compound & space group & system & measured & method & remark & result \\
\hline
rock-salt strontium sulfide & - & - & volume = 27.27 Å³/atom (diffraction) & DFT (PBE) & - & volume per atom 27.7 Å³ per atom \\
Hf3MoN4 & Cmmm & - & - & DFT (PBEsol) & doubtful & formation enthalpy -1.51 eV per atom \\
austenite (iron) & - & - & Young's modulus = 120 GPa (austenite (fcc), 1185 K, dynamic technique), C11 = 154 GPa (fcc, 1428 K), C12 = 122 GPa (γ (fcc), single crystal, 1428 K, adiabatic, approximate), C44 = 77 GPa (fcc, 1428 K); Fe (bcc, Im-3m): shear modulus = 83 GPa & PET-OMat-S (machine-learned potential) & not the ground state & G_VRH 99.34 GPa; E_Hill 226.9 GPa; elastic tensor component C11 165.2 GPa; elastic tensor component C12 75.93 GPa; elastic tensor component C44 168.4 GPa \\
indium aluminum oxide InAlO3 & P6_3/mmc & pressure: 1.5 GPa & - & DFT (PBEsol) & - & static k value 10.2 \\